| Formula | Symmetry | Case | Functional | Remark | Theoretical E_gap [eV] | experimental value |
|---|---|---|---|---|---|---|
| monoclinic MgBe2H6 | P2_1 | - | r2SCANh | - | 5.89 | - |
| cubic Ag3(SeO4)F | P-43m | - | DFT (r2SCAN) | - | 0.66 | - |
| tetragonal Cu2FeGaTe4 | I-42m | - | hybrid DFT (HSE06) | - | 0.00 | - |
| monoclinic K3Tm(PO4)2 | P2_1/m | - | GW (G0W0@r2SCAN) | 4f levels left out | 8.60 | - |
| orthorhombic MnGa2Si3 | Cmmm | - | DFT (r2SCAN) | - | 0.00 | - |
| MgGa2SiP4 | I-42m | - | DD-RSH-CAM with spin-orbit coupling | - | 2.27 | - |
| PdPS | Pbcn | - | hybrid DFT (HSE06) | - | 1.81 | band gap 1.4 eV (single crystal, 300 to 450 K, thermal gap, twice the activation energy, resistivity vs temperature) |
| tetragonal Ge2IrO6 | P-42_1m | - | DFT (r2SCAN) | - | 0.35 | - |
| cubic Hf3N4 | Fd-3m | - | DFT (r2SCAN) | - | 1.29 | Hf3N4 (I-43d): band gap 1.8 eV (at an unstated temperature, by x-ray absorption and emission) |
| rhombohedral PbSnPo2 | R-3m | - | hybrid DFT (HSE06) | - | 0.18 | - |
| hexagonal Mg2PtSi | P6_3/mmc | - | DFT (r2SCAN) | - | 0.00 | - |
| monoclinic CuAl2SiTe6 | P2/m | spin polarization neglected | r2SCAN+rVV10 | - | 0.13 | - |
| rhombohedral GaSn3S7 | R-3 | - | hybrid DFT (HSE06) | - | 0.85 | - |
| β-Pt2Si | - | - | DFT (r2SCAN) | - | 0.00 | - |
| LaYH4 | P4/mmm | - | DFT (r2SCAN) | - | 0.00 | - |
| trigonal AuZn | P31m | - | DFT (r2SCAN) | - | 0.00 | AuZn (CsCl type, Pm-3m): band gap 0 eV (a metal, no gap) |
| hexagonal AgAlO2 | P6_3/mmc | - | hybrid DFT (HSE06) | - | 2.85 | AgAlO2 (Pna21): band gap 2.95 eV (powder) |
| monoclinic OsSbO4 | P2_1/m | - | hybrid DFT (HSE06) | - | 1.85 | - |
| orthorhombic BiTaO4 | Pnna | - | hybrid DFT (HSE06) | - | 4.54 | BiTaO4 (phase not stated): band gap 2.7 eV |
| SrSc2O4 | Cmcm | - | hybrid DFT (HSE06) | - | 4.47 | - |
| Mg3Mn2N4 | C2/c | - | DFT (r2SCAN) | - | 0.46 | - |
| monoclinic Zn3O2Te | Pm | - | r2SCAN+rVV10 | - | 0.56 | - |
| monoclinic ZrSn2O4 | C2/m | - | hybrid DFT (HSE06) | - | 2.18 | - |
| HfV2O5 | Cmc21 | - | r2SCAN+U | - | 1.29 | - |